DFT results

LDA run on zinc-blende ZnSe, +1% (110) biaxial strain finished: mean atomic volume = 22 Å³/atom [experiment: unstrained ZnSe (F-43m): volume 22.55 Å³/atom (diffraction)]
PBEsol run on Sc2InN3 (I4/mmm), +1.2% [001] uniaxial strain finished: mean atomic volume = 12 Å³/atom